Computed values

With PET-MAD-S 1.6 (machine-learned potential), we obtain for a (100) slab of tetragonal Cu2CdGeSe4 (5.7-Å-thick slab) a specific surface energy of 0.65 J/m². With vdW-DF2, we obtain for L12 TiIr3 a density of states within about 0.4 eV of the Fermi energy of 0.742 states/eV per atom. With r2SCAN+D3(BJ)-ATM, we obtain for BaTiO3 (C2/m) an atomic volume of 16.3 Å^3/atom. In the lab, BaTiO3 (R3m) shows a volume of 12.84 Å³/atom (diffraction). Calculations on the v_P⁰ defect (site 6 of 7) in Ga8P7As (P3m1) (calculated in a cell of 48 atoms) with HSE06 yield a calculated HOMO-LUMO gap of 0.000 eV, a total magnetization of the cell of 1 μB and a maximum site-projected spin moment of 0.124 μB. With PBEsol+DMFT, we obtain for TiVPt6 (P4/mmm) a largest local d moment surviving at long times in the paramagnet of 1.584 μB and a maximum instantaneous local moment of a d shell of 2.301 μB. With r²SCAN, we obtain for the Sr_Rb defect in RbKPb2As2 (P3m1) (1 in every 4 substituted) a lattice parameter a of 4.370 Å, a lattice parameter c of 12.48 Å, a doped-site bond distance d_avg, averaged over the 3 nearest neighbours of 3.060 Å and a lattice volume change on a per-atom basis of -0.265 %. With HSE06+D3, we obtain for an atomically thin sheet of Zr2TiSe6 (P-31m) (1-layer-thick film) an ionisation energy of 5.93 eV. With optB88-vdW, we obtain for a (110)-oriented film of PbO2 (≈9 Å thick, O → S substitution at the outermost O sites) an electron affinity of 6.18 eV. With HSE06, we obtain for Ag2CdSiSe2Te2 (Fmm2) a lattice parameter a of 8.485 Å, a b lattice parameter of 8.751 Å, a lattice parameter c of 12.40 Å, a mass density of 5.551 g/cm³, a ⟨dNN⟩ of 2.503 Å and a shortest interatomic distance d_min of 2.304 Å. With LDA, we obtain for the v_In⁰ defect (5-fold site) in a sheet of BiIn3Te6 (calculated in a cell of 40 atoms) (remark: doubtful: the cells may differ in a second way, such as a distortion that only some of them made, so their differences needn't come from the stated change) a calculated widest DOS gap near the Fermi level EF of 0.440 eV. With PET-MAD-S 1.6 (machine-learned potential), we obtain for a (100) slab of Sr3Au2In7 (C2/m) (5.0-Å-thick slab) a specific surface energy of 0.65 J/m². Calculations on Fe substituting for Al in chalcopyrite CuAlS2 (I-42d) (1 in 8) with MACE-MPA-0 (machine-learned potential) yield a substitution energy of 2.10 eV. With r2SCAN+D3(BJ), we obtain for ZrTi2Se6 (C2/m) an average layer spacing d_avg of 6.266 Å. Calculations on the Zr_Hf defect in Hf2Mn3Ga (R-3m) (1 in every 8 substituted) with SOGGA yield a substitution energy of 0.09 eV. With r²SCAN, we obtain for Ag substituting for Pd in PdNiCuSn (Pmmm) (12.5% Ag) a density of states within about 0.4 eV of the Fermi energy of 0.431 states/eV per atom. Calculations on ZnY2GeN4 (Fmm2) with LDA yield a calculated E_gap of 0.58 eV.